DFT results

Measurements on CuP2 (P21/c) find a volume of 16.14 Å³/atom (diffraction). Within DFT-PBE, monoclinic CuP2 (copper diphosphide) (P21/c, no. 14) is found to have a volume per atom of 16.3 Å^3/atom.
Within MEAM (force field), hexagonal Ti7V intermetallic (P-6m2, no. 187) is found to have a volume per atom of 17.1 Å^3/atom.
tetragonal Zr2Au intermetallic (I4/mmm, no. 139) was studied in DFT-PBEsol, where its mean Fermi velocity ⟨v_F⟩ equals 4.323 10⁵ m/s.
As measured, AuLi3 (Fm-3m) has a volume of 15.64 Å³/atom (diffraction). Within PET-OMAD-S (machine-learned potential), cubic AuLi3 intermetallic (Pm-3m, no. 221) is found to have a volume per atom of 15.3 Å^3/atom.
rhombohedral Zn2ScAl3O8 (zinc scandium aluminum oxide) (R-3m, no. 166) was studied in MACE-MPA-0 (machine-learned potential), where its volume per atom equals 10.4 Å^3/atom.
rhombohedral As1 Ge1 P1 Zn1 (R3m, no. 160) (+2% (0001) biaxial strain, out-of-plane dimension fixed) was studied in DFT (LDA), where its DOS near E_F (about ±0.2 eV) equals 0.213 states/eV per atom, its mean Fermi velocity ⟨v_F⟩ equals 4.463 10⁵ m/s, its strain energy equals 9.132 meV atom⁻¹ and its avg. in-plane stress (+ = tension) equals 3.335 GPa.
cobalt(II) aluminate spinel was studied in MACE-MPA-0 (machine-learned potential) (remark: not the ground state), where its lowest zone-center optical phonon frequency (negative if imaginary) equals 170.1 1/cm.
cubic perovskite SnTiO3 was studied in WC, where its volume per atom equals 11.9 Å^3/atom.